Computed values

LDA gives CuFeI$_4$ [Cm, monoclinic] (biaxial ε$_∥$ = -1.5%, (001) plane) (remark: doubtful) a strain energy per atom of 2.691 meV/atom and an average in-plane stress (σ$_{xx}$ + σ$_{yy}$)/2 (tensile > 0) of -1.180 GPa.
PBE gives PtNi$_7$Si$_4$ [P-3m1, trigonal] (under an applied pressure of 5 GPa) a D(E) averaged from about 0.4 eV below to about 0.4 eV above E$_F$ of 0.484 states/eV per atom.
PBE predicts that Mg$_3$N [P6$_3$22, hexagonal] has a mass density of 2.201 g/cc, an average nearest-neighbour interatomic distance of 2.184 Å, a lattice parameter along the a axis of 5.426 Å, a cell parameter along the c axis of 5.145 Å and a mean Mg-site bond distance (CN = 2) of 2.184 Å.
RPBE gives Sc$_2$InN$_3$ [Immm, orthorhombic] (biaxial ε$_∥$ = -2.4%, (001) plane) a strain energy per atom of 17.76 meV/atom and an average in-plane stress (σ$_{xx}$ + σ$_{yy}$)/2 (tensile > 0) of -9.835 GPa.
RPBE predicts that cubic CoO [Fm-3m, cubic] (remark: not the ground state) has a net magnetic moment μ of 1.5 Bohr magnetons per atom.
CHGNet 0.3.0 (machine-learned potential) predicts that InGa$_3$O$_6$ [Cm, monoclinic] has a volume per atom of 12 A^3/atom.
PBE+U gives HfZrGe$_2$O$_8$ [I-4m2, tetragonal] a computed band gap of 4.0 eV.
PBEsol predicts that cubic SrF2 [Fm-3m] has a lattice parameter along the a axis of 5.764 Å, a mass density of 4.356 g/cc and an average nearest-neighbour interatomic distance of 2.496 Å. When it is measured, a = 5.79 Å (fluorite) and the density is 4.24 g/cm³ (293 K).
PBE predicts that ScNb3Al12 [P4mm] has a mass density of 4.115 g/cc, an average nearest-neighbour interatomic distance of 2.779 Å, a lattice parameter along the a axis of 3.930 Å, a cell parameter along the c axis of 16.92 Å and a mean Nb-site bond distance (CN = 12) of 2.845 Å.
PBEsol gives Zr$_2$CN [R-3m, rhombohedral] a D(E) averaged from about 0.2 eV below to about 0.2 eV above E$_F$ of 0.255 states/eV per atom and a mean magnitude of the group velocity on the Fermi surface of 8.240 10⁵ m/s.
PBEsol gives MnFePdNi$_5$ [Immm, orthorhombic] (biaxial ε$_∥$ = -1.2%, (010) plane) a volume per atom of 11 A^3/atom.
r²SCAN predicts that CdAs2 [I4122] (+1% biaxial strain in the (001) plane) has a volume per atom of 26 A^3/atom.
RPBE+U gives Na$_2$NiTiO$_4$ [P2/m, monoclinic] a net magnetic moment μ of 0.2 Bohr magnetons per atom.
PBE0@PBE predicts that h-MgO (under an applied pressure of 16 GPa) has a computed lowest direct bandgap of 6.293 eV. As measured, MgO (Fm-3m) at ambient pressure has a band gap of 7.8 eV (direct).
PET-OMAD-S (machine-learned potential) gives Ta$_3$Ge$_2$Si [P-3m1, trigonal] a bulk modulus B of 156 GPa.
LDA predicts that MgZn$_2$O$_3$ [Cm, monoclinic] has a reciprocal of the direction-averaged inverse hole effective mass of 0.677 m0.
SevenNet-0 (machine-learned potential) gives BaPbF$_2$I$_2$ [R-3m, rhombohedral] a polycrystalline shear modulus in the Voigt-Reuss-Hill approximation of 7.10 GPa, a Hill-averaged Young's modulus of 19.38 GPa, a C11 of 49.11 GPa, a C12 of 29.44 GPa, a C13 of 12.97 GPa and a C33 of 25.68 GPa.
PET-OMat-S+D3(BJ) (machine-learned potential) predicts that GaAlP$_2$ [P3m1, trigonal] (uniaxially strained by -1% along [11-20]) has a strain energy per atom of 0.865 meV/atom and an axial stress under uniaxial loading (tensile positive) of -1.351 GPa.
PBEsol predicts that Pb$_2$HfSnO$_6$ [Pmm2, orthorhombic] has an enthalpy of formation of -2.0 eV per atom.
r²SCAN predicts that NbMo [Cmmm, orthorhombic] has a D(E) averaged from about 0.2 eV below to about 0.2 eV above E$_F$ of 0.620 states/eV per atom, a mean magnitude of the group velocity on the Fermi surface of 7.674 10⁵ m/s and an energy relative to the Cmm2 phase of -15.68 meV/atom.
GFN1-xTB (tight binding) predicts that Ge5Si7 [Cm] has a computed band gap of 0.3 eV.
MS2 gives D03 Fe3Ga [Fm-3m] a computed band gap of 0.0 eV.
MACE-MPA-0 (machine-learned potential) gives TaIrO$_4$ [P2$_1$/c, monoclinic] a volume per atom of 11 A^3/atom.
MS2 gives CaMg [Pm-3m] (remark: doubtful: it includes the strain energy of another functional's geometry) a relative energy vs. R-3m ordering of -132.2 meV/atom.
PBEsol predicts that AgSn$_2$As$_2$ [R-3m, rhombohedral] has a volume per atom of 23 A^3/atom.
r²SCAN gives Zr$_2$CS MAX phase ((11-20)-plane biaxial strain: +2.4%, cell clamped out of plane) an average nearest-neighbour interatomic distance of 2.445 Å, a min. C–1NN distance of 2.344 Å and a maximum distance from C to its first-shell neighbors of 2.373 Å.
PBE gives Ba$_2$ScNbO$_6$ [Pmm2, orthorhombic] ((010)-plane biaxial strain: +2.4%, cell clamped out of plane) a computed lowest direct bandgap of 1.712 eV.
PET-MAD-S 1.6 (machine-learned potential) gives Pb$_2$HfTiO$_6$ [Pmm2, orthorhombic] a volume per atom of 14 A^3/atom.
r²SCAN predicts that SnO$_2$ [P3$_2$21, trigonal] (remark: doubtful: it includes the strain energy of another functional's geometry) has an enthalpy of formation of -1.5 eV per atom. As measured, SnO2 (tetragonal, P42/mnm) has a formation enthalpy of -581 kJ/mol (293 K).
PBEsol gives CuZnH$_2$ [P4/mmm, tetragonal] a volume per atom of 8 A^3/atom.
PET-OMat-S (machine-learned potential) predicts that PtCuAl [Imm2, orthorhombic] has a volume per atom of 14 A^3/atom.
PBEsol predicts that Ta$_2$S$_5$ [Pmmn, orthorhombic] has an enthalpy of formation of -0.7 eV per atom.